Computed values

1. AlGaS6Zn3 in #160: MACE-MPA-0 (machine-learned potential) (remark: without LO-TO splitting) highest optical phonon frequency at Γ 409 cm^-1
2. HgZn3SeTe3 in R3m, at 2 GPa: Stillinger-Weber (force field) (remark: without LO-TO splitting) highest optical phonon frequency at Γ 312 cm^-1
3. AgLaTe in #129, [100] axis strained uniaxially by -0.75%: PBEsol (remark: without LO-TO splitting) highest optical phonon frequency at Γ 148 cm^-1
4. MoCo2 in Immm, +3% biaxial strain in the (001) plane: PBEsol (remark: without LO-TO splitting) highest optical phonon frequency at Γ 237 cm^-1
5. Cu2FePd in #99, [100] axis strained uniaxially by -1%: PBEsol (remark: without LO-TO splitting) highest optical phonon frequency at Γ 268 cm^-1
6. SSc2Se3Y2 in #6, -3% (001) biaxial strain: HSE06 (remark: without LO-TO splitting) highest optical phonon frequency at Γ 339 cm^-1
7. GaSc2Zn in #225: MACE-MPA-0 (machine-learned potential) (remark: without LO-TO splitting) highest optical phonon frequency at Γ 195 cm^-1
8. Li6S2Se in #139, under biaxial strain of +1.5% in the (001) plane, other dimensions fixed: PBEsol (remark: without LO-TO splitting) highest optical phonon frequency at Γ 468 cm^-1
9. galena (PbS) in Fm-3m, -1% biaxial strain in the (111) plane: r2SCAN (remark: without LO-TO splitting) highest optical phonon frequency at Γ 57 cm^-1 [measured: unstrained PbS (Fm-3m): highest zone-centre phonon = 65 cm⁻¹ (at 300 K)]
10. CdHgSe2 in #8, at the lattice parameters of HgCdS2: PET-OMat-S+D3(BJ) (machine-learned potential) (remark: without LO-TO splitting) highest optical phonon frequency at Γ 233 cm^-1
11. BaCuSn3 in #107, +1% (100) biaxial strain: PBEsol (remark: without LO-TO splitting) highest optical phonon frequency at Γ 172 cm^-1
12. BiNi6V in #123, -2% (001) biaxial strain: r2SCAN (remark: without LO-TO splitting) highest optical phonon frequency at Γ 292 cm^-1
13. S4SnW in #187: HSE06+D3(BJ) (remark: without LO-TO splitting) highest optical phonon frequency at Γ 432 cm^-1
14. Ag2CdS4Sn in #6, [100] axis strained uniaxially by +3%: PET-OMat-S (machine-learned potential) (remark: without LO-TO splitting) highest optical phonon frequency at Γ 321 cm^-1
15. RbLi2As in R3m: PBEsol (remark: without LO-TO splitting) highest optical phonon frequency at Γ 434 cm^-1
16. AuGaMg in #216: LDA (remark: without LO-TO splitting) highest optical phonon frequency at Γ 246 cm^-1
17. BiK2S3SeY in #6, at the lattice parameters of YTl2BiSeS3: PBEsol (remark: without LO-TO splitting) highest optical phonon frequency at Γ 253 cm^-1
18. Cu2InO6Sb in #146: PET-OMat-S (machine-learned potential) (remark: without LO-TO splitting) highest optical phonon frequency at Γ 617 cm^-1
19. Ba2Cl3I in #8: r2SCAN+rVV10 (remark: without LO-TO splitting) highest optical phonon frequency at Γ 199 cm^-1
20. C3GeNbSi2Sn in #8, at the lattice parameters of GePbSi2C3Sn: PBEsol (remark: without LO-TO splitting) highest optical phonon frequency at Γ 636 cm^-1
21. AsAuLa in #194, at the lattice parameters of LaPdAs: HSE06 (remark: without LO-TO splitting) highest optical phonon frequency at Γ 204 cm^-1
22. CuGa2LiSe4 in #121, uniaxial strain ∥ [100]: +1%, transverse dimensions constant: r2SCAN (remark: without LO-TO splitting) highest optical phonon frequency at Γ 373 cm^-1
23. HfSSe7Sn3 in #156, +2.4% (0001) biaxial strain: rVV10 (remark: without LO-TO splitting) highest optical phonon frequency at Γ 269 cm^-1
24. CsNa3P2Rb2 in #166: PBEsol+D3(BJ) (remark: without LO-TO splitting) highest optical phonon frequency at Γ 332 cm^-1